DFT results

DFT (PBEsol) run on tetragonal CsAuCl3 perovskite [I4/mmm], +0.8% uniaxial strain along [001] (remark: without LO-TO splitting) finished: highest zone-center phonon frequency = 332 cm⁻¹
DFT-LDA run on Li8SnO6 [P63cm] finished: volume = 9 Å³ per atom [lab value: Li8SnO6 (R-3): volume = 8.77 Å³/atom (diffraction)]
PBE+D3(BJ) run on monoclinic WSeTe [Pm] finished: density of states within about 0.4 eV of the Fermi level = 0.297 states/eV per atom
PBE0@PBE run on LiAlHf2O6 [Pmm2] finished: calculated band gap = 4.6 eV
DFT (PBE) run on tetragonal HZO [P-4m2], +1.6% uniaxial strain parallel to [110] finished: lattice constant a = 3.627 Å, lattice constant c = 5.244 Å, density = 8.033 g/cm³, mean distance to the nearest neighbour = 2.077 Å, shortest distance from O to its first shell of neighbours = 2.072 Å, longest distance from O to its first shell of neighbours = 2.082 Å
r2SCAN+rVV10 run on orthorhombic GaB2N3 [Cmcm], using the AlB2N3 cell parameters finished: hole mass (harmonic mean over directions) = 0.812 m_e
vdW-DF-C09 run on trigonal tellurium [P3_121], P = 4.5 GPa finished: volume = 30 Å³ per atom [lab value: Te (P3221) at ambient pressure: volume = 33.77 Å³/atom (diffraction)]
DFT-LDA run on cubic La2NiTiO6 [Fm-3m] finished: net magnetic moment = 0.2 μB per atom
r2SCAN meta-GGA run on ZrTiSnSe6, sheet finished: electron affinity = 5.5 eV
SevenNet-0 (machine-learned potential) run on ilmenite-type MnSnO3 [R-3], at 9 GPa finished: volume = 12 Å³ per atom [lab value: MnSnO3 (R-3) at ambient pressure: volume = 12.02 Å³/atom (diffraction)]
DFT (PBEsol) run on GeC [F-43m], on the lattice of SiC finished: mean electron effective mass = 0.31 electron masses
BLYP run on orthorhombic TiV2NbSe8 [Cmm2] finished: density of states within about 0.4 eV of the Fermi level = 0.610 states/eV per atom, spin polarisation near the Fermi level = 42.19 %, largest spin moment on one atom = 1.248 μB
DFT (PBE) run on W4S3Se5 [P3m1], P3m1 order with 10% unlike pairs (remark: doubtful: it includes the strain energy of another functional's geometry) finished: energy relative to the P3m1 order with 30% unlike pairs = 3.883 meV/atom
DFT (PBEsol) run on Sn2SiGeO8 [Pmmm], -0.5% biaxial strain in the (001) plane finished: hole mass (harmonic mean over directions) = 1.695 m_e, energy relative to the unstrained cell = 1.085 meV/atom, mean in-plane stress, positive in tension = -3.078 GPa
PBE+D3(BJ) run on hexagonal zinc indium sulfide [P6_3mc] finished: lowest optical phonon at the zone centre (negative if imaginary) = 18.43 cm⁻¹
DFT (PBE) run on Ge2Si3C5 [P3m1], +1.5% biaxial strain in the (0001) plane finished: lattice constant a = 3.206 Å, lattice constant c = 12.90 Å, density = 4.188 g/cm³, mean distance to the nearest neighbour = 1.929 Å, shortest distance from Ge to its first shell of neighbours = 1.971 Å, longest distance from Ge to its first shell of neighbours = 2.013 Å